First-principles data

| crystal | symmetry | case | theory | volume per atom [A^3/atom] | observed |
|---|---|---|---|---|---|
| face-centered cubic Ta | - | - | optB88-vdW | 18.7 | Ta (P-421m): volume 18.44 Å³/atom (295 K, diffraction) |
| IrRu | P4/mmm | - | PBEsol | 13.7 | - |
| C6MoNbW4 | P-6m2 | - | PET-OMat-S (machine-learned potential) | 10.7 | - |
| B3Ca3LiMgN6 | R-3m | +1.2% biaxial strain parallel to (0001) | BLYP | 12.9 | - |